DFT results

Task: estimate the DD-RSH-CAM+SOC result for Hf₃ZrO₈ [C2/m, No. 12].
Answer: computed energy band gap 6.78 eV

Q: What does DFT-PBEsol give for Ca₂MgY [P4mm, No. 99]?
A: The V/N is 33.1 Å³ per atom.

Task: estimate the DFT-r2SCAN result for ZrTa₃O₆ [R3̄, No. 148].
Answer: V/N 14.0 Å³ per atom

Task: estimate the DFT-r2SCAN result for SiGeO4 [P2/c].
Answer: lowest zone-centre optic mode frequency (negative when imaginary) 214.1 cm^-1, Tr(κL)/3 at 300 K 30.20 W/(m K) and average κL at 300 K (isotopically pure) 31.32 W/(m K)

In experiments on Cu2ZnI4 (I-42m), the band gap is 3.1 eV (film, optical absorption).
Task: estimate the DD-RSH-CAM result for Cu2ZnI4 [I-42m].
Answer: computed energy band gap 4.17 eV

Experimentally, Au3In (Pmmn) has a volume of 17.98 Å³/atom (diffraction).
Q: What does optB88-vdW give for Au3In [Pmmn]?
A: The V/N is 19.0 Å³ per atom.

Q: What does r2SCAN+D3(BJ) give for ZrTiSe₅S [Pm, No. 6]?
A: The ΔEf is -1.13 eV per atom.

Task: estimate the DFT-r2SCAN result for AgAlS₂ [Pna2₁, No. 33] (remark: without LO-TO splitting).
Answer: highest-frequency Γ mode without LO–TO splitting 462 cm^-1

Q: What does MACE-MPA-0 (machine-learned potential) give for ZrTa₂SiC₂ [P6₃mc, No. 186]?
A: The V/N is 13.4 Å³ per atom.

Q: What does DFT-r2SCAN give for Ba3SrAu2O4Cl2 [Cm]?
A: The static relative permittivity is 8.5.

Q: What does DFT-r2SCAN give for Sc₃InN₄ [I4/mmm, No. 139] (under 3 GPa pressure)?
A: The V/N is 11.6 Å³ per atom.

Task: estimate the DFT-PBEsol result for Ca₂ZrMnO₆ [Fm3̄m, No. 225] (remark: not the ground state; doubtful).
Answer: hole effective mass (harmonic mean over directions) 2.472 m0

In the lab, TaSn2 (Fddd) shows a volume of 22.04 Å³/atom (diffraction).
Task: estimate the WC result for TaSn2 [I4/mcm].
Answer: V/N 22.2 Å³ per atom

Task: estimate the AM05 result for Hf₂VNbN₄ [P3m1, No. 156] (using the Hf₂TaNbN₄ cell parameters).
Answer: DOS within ~0.2 eV of EF 0.401 states/eV per atom

Task: estimate the DFT-HSE06 result for InB₃P₄ [Cm, No. 8] (remark: doubtful).
Answer: computed energy band gap 0.49 eV

Task: estimate the DFT (LDA) result for BaWF₆ [Fm3̄m, No. 225].
Answer: ΔEf -3.15 eV per atom

Task: estimate the DFT-HSE06 result for Zn2PtAg [P4/mmm] (remark: doubtful).
Answer: mean magnitude of the group velocity on the Fermi surface 12.98 10⁵ m/s

Task: estimate the PET-OMAD-S (machine-learned potential) result for W₃MoAl₂C₂ [P3m1, No. 156].
Answer: V/N 13.1 Å³ per atom

Task: estimate the DFT-PBEsol result for Ti₂CSn [R3̄m, No. 166].
Answer: intrinsic resistivity at 300 K 18.9 μΩ cm

Task: estimate the DFT-r2SCAN result for Hf₃ZrC₄ [Pm3̄m, No. 221].
Answer: V/N 12.6 Å³ per atom

Q: What does PBEsol+DMFT give for MnCrB₂ [Amm2, No. 38]?
A: The largest local d moment surviving at long times in the paramagnet is 1.372 Bohr magnetons and the maximum equal-time d-shell moment is 2.278 Bohr magnetons.

Q: What does HISS give for BaSrOsH₆ [F4̄3m, No. 216]?
A: The average electron effective mass is 1.00 m0.

Task: estimate the DFT-PBEsol result for GaB₂N₂P [I4̄m2, No. 119].
Answer: bulk modulus B0 214 GPa

Q: What does DFT-PBEsol give for BNbO₄ [F4̄3m, No. 216] (-1% biaxial strain parallel to (001)) (remark: without LO-TO splitting)?
A: The highest-frequency Γ mode without LO–TO splitting is 1126 cm^-1.